Simulation summary

| compound | symmetry | method | max. ΔG_pbx per Co atom (pH 0, 1.23 to 1.8 V) [eV] |
|---|---|---|---|
| NbCoO₄ | I4₁md | derived from a Pourbaix diagram (r2SCAN+U, with tabulated energies of ions and oxides) | 1.05 |